- BAsO4 [#4], at 15 GPa: PBEsol+D3(BJ) volume 9.5 Å³/atom [experiment: BAsO4 (P3121) at ambient pressure: volume = 10.25 Å³/atom (diffraction)]
- ZrGeSiO6 [#3], at 5 GPa: PET-MAD-S 1.6 (machine-learned potential) volume 17.2 Å³/atom